Computed values

Crystal & Symmetry & Functional & Remark & Result & experiment \\
\hline
Cd$_{4}$As$_{2}$Br$_{3}$ & Pa$\bar{3}$ & optB88-vdW & - & formation enthalpy -0.5 eV per atom & - \\
osmium (Os) & P6$_{3}$/mmc & AM05 & - & lattice parameter a 2.722 Å; lattice parameter c 4.300 Å & a = 2.735, c = 4.318 Å (hcp) \\
trirutile-type nickel tantalate & - & PBEsol & - & formation enthalpy -2.4 eV per atom & - \\
KEuSiS$_{4}$ & P2$_{1}$ & r²SCAN+D4 & - & volume 25 Å³/atom & volume = 24.64 Å³/atom (170 K, diffraction) \\
RbCuZrS$_{3}$ & Cmcm & r²SCAN0 & - & lattice parameter a 3.765 Å; lattice constant b 14.699 Å; lattice parameter c 9.819 Å & a = 3.76 Å (single crystal, 293 K, single-crystal X-ray diffraction, on the paper's own axes) \\
spinel zinc gallate & Fd$\bar{3}$m & HSE06+D3 & - & maximum phonon frequency at Γ with the non-analytical term correction 735 1/cm & - \\
phenacite-type lithium molybdate & - & PBE & of the electrons alone, at long wavelengths & refractive index n 1.68; birefringence 0.00616 & - \\
Li2GeO3 & Cmc21 & PBE & - & polycrystalline shear modulus G 41.7 GPa; E (polycrystalline average) 104 GPa; effective isotropic Poisson ratio 0.244; elastic tensor component C$_{11}$ 125 GPa; elastic tensor component C$_{12}$ 40.1 GPa; elastic tensor component C$_{13}$ 41.5 GPa & - \\